Calculated properties

Crystal, Symmetry, Case, observed, Theory, Remark, Magnetic moment [μB per atom]
CaPbRu2O6, I-42m, on the lattice of SrPbRu2O6, -, LDA, -, 0.17
α-manganese monosulfide, -, on the lattice of MnSe, -, HSE06, -, 2.50
MnZnTe₂ (manganese zinc telluride), P6̄m2, -, -, LDA, -, 1.17
Sr₂IrO₂S₂, I4/mmm, -, -, PBEsol, -, 0.13
Cs₂MnTe₂ (cesium manganese telluride), Ibam, -1.5% uniaxial strain along [010], -, PBEsol, -, 1.00
YFe₂B₂ (yttrium iron boride), I4/mmm, -, -, LDA, -, 0.26
NiAl2, Fm-3m, on the lattice of AuAl2, -, PBEsol, -, 0.00
MnPtAgPb, F-43m, -, -, r2SCAN+rVV10, -, 1.12
RbCdCoF₅ (rubidium cadmium cobalt fluoride), Imma, -, -, PBE+U, -, 0.00
PtFe2, C2/m, -, -, PBE, -, 1.95
tetrairon mononitride, P4̄3m, -, "Fe4N (γ′, antiperovskite, Pm-3m): saturation moment per atom = 1.77 μB (0 K)", LDA, -, 1.50
CoSnS₃ (cobalt tin sulfide), R3c, spins ferromagnetic, -, PBEsol, -, 0.17
lithium niobate-type TiFeO₃, -, -, -, PBE, -, 0.00
Zr2VWSe8, -, sheet, -, PBE, not the ground state; doubtful, 0.16
cubic double perovskite strontium chromium rhenium oxide, -, -, "Sr2CrReO6 (Fm-3m): saturation moment per atom = 0.129 μB (film, magnetometry)", PBE+U, doubtful, 0.10
inverse trirutile Cr₂TeO₆, -, "+1.5% biaxial strain in the (001) plane, other dimensions held", -, LDA+U, not the ground state, 0.67
Rb₂VW₅O₁₈ (rubidium vanadium tungsten oxide), Cmmm, -, -, r2SCAN, -, 0.03
NaMnAs (sodium manganese arsenide), P4/nmm, on the lattice of NaMnP, -, PBE, -, 0.53
CaCo₄O₈ (calcium cobalt oxide), R3̄m, -, -, revPBE, -, 0.15
manganese monoarsenide, P6₃/mmc, started as wurtzite, "saturation moment per atom = 1.7 μB (hexagonal NiAs-type, single crystal, 0 K, magnetization)", PBEsol, not the ground state, 1.61
ZnMnNiO₄ (zinc manganese nickel oxide), P4₃22, -, "ZnMnNiO4 (spinel, Fd-3m): saturation moment per atom = 0.124 μB (4.2 K)", PBE+U, -, 0.14
rhombohedral chromium trichloride, -, -, "saturation moment per atom = 0.72 μB (in a saturating field, magnetometry)", LDA, -, 0.75
Nb₃VSe₄Te₄, P3m1, -, -, PBE+D3(BJ), -, 0.07
LaCrGe₃ (lanthanum chromium germanide), P6₃/mmc, -, saturation moment per atom = 0.25 μB (hexagonal), PBE, -, 0.26